First-principles data

PET-OMat-S (machine-learned potential) gives Hg2InBi5 (space group Cm) (remark: doubtful: it relaxed to a cell whose proportions differ from the given one's by over 8%) a lowest optical phonon at the zone centre (negative if imaginary) of 18.08 cm⁻¹.
DFT-r2SCAN gives Zr3TiO8 (space group P-43m) a volume of 10.9 Å³ per atom.
DFT-PBEsol gives MnRhGa (space group Pnma) (remark: not the ground state) a volume of 13.3 Å³ per atom.
DFT-PBEsol gives SrPdH6 (space group R-3m) (with the lattice vectors of SrNiH6) an onset of strong absorption (10 per μm) of 1.989 eV, a reflectance at 589 nm of 34.33 %, a refractive index at 589 nm of 3.619, an extinction coefficient at 589 nm of 0.843, a refractive index at 193 nm of 1.673 and an extinction coefficient at 193 nm of 0.914.
Measurements on C16H4Cl4N4 (P-1) find a volume of 12.89 Å³/atom (296 K, diffraction). PET-OMAD-S+D3(BJ) (machine-learned potential) gives C16H4Cl4N4 (space group P-1) a volume of 12.3 Å³ per atom.
DFT-PBEsol predicts that Cs2HgSe2 (space group C2/m) (+1.2% biaxial strain parallel to (001)) has a hole mass (harmonic mean over directions) of 0.893 m_e, an energy relative to the unstrained cell of 0.811 meV/atom and a mean in-plane stress, positive in tension of 0.295 GPa.
MACE-MPA-0 (machine-learned potential) gives Co2Pd6Ni (space group Fmmm) ((001) in-plane biaxial strain of +1.5%, no out-of-plane cell relaxation) an energy relative to the unstrained cell of 7.152 meV/atom and a mean in-plane stress, positive in tension of 5.189 GPa.
r²SCAN+D3(BJ) predicts that RbPaF6 (space group Cmme) (remark: doubtful) has an electron effective mass of 7.12 electron masses.
DFT-r2SCAN gives CaPb2Te2Se (space group Immm) a hole mass (harmonic mean over directions) of 0.196 m_e, a shear modulus (Hill average) of 25.77 GPa, a Young's modulus (Hill average) of 64.77 GPa, a Poisson's ratio (Hill average) of 0.257 and a longitudinal speed of sound in a polycrystal of 3.421 km/s.
SCAN predicts that LaYTi2O6 (space group P4/mmm) (remark: doubtful: it includes the strain energy of another functional's geometry) has a formation energy of -3.44 eV per atom.
DFT-PBEsol predicts that Fe2Ni9Ge (space group P4/mmm) (remark: without LO-TO splitting) has a highest zone-center phonon of 292 cm⁻¹.
DFT (LDA) gives FePdMn2N (space group P4/mmm) (remark: doubtful) a volume of 10.5 Å³ per atom.
DFT-PBEsol predicts that Sr3NiN2O (space group P4/mmm) (+0.75% biaxial strain in the (001) plane) (remark: doubtful: the gap is so narrow that the bands may be inverted) has an electron effective mass of 2.84 electron masses.
GLLB-SC predicts that Ga2SeTe2 (space group Imm2) (ε_[100] = +2.25%, uniaxial) has a hole mass (harmonic mean over directions) of 0.359 m_e.
DFT-PBEsol gives TiW2Al6 (space group C222) (at 6 GPa) a calculated band gap of 0.00 eV.
DFT-PBEsol gives Au2CuSbS4 (space group I-42m) (with the lattice vectors of Ag2CuSbS4) a calculated band gap of 0.00 eV.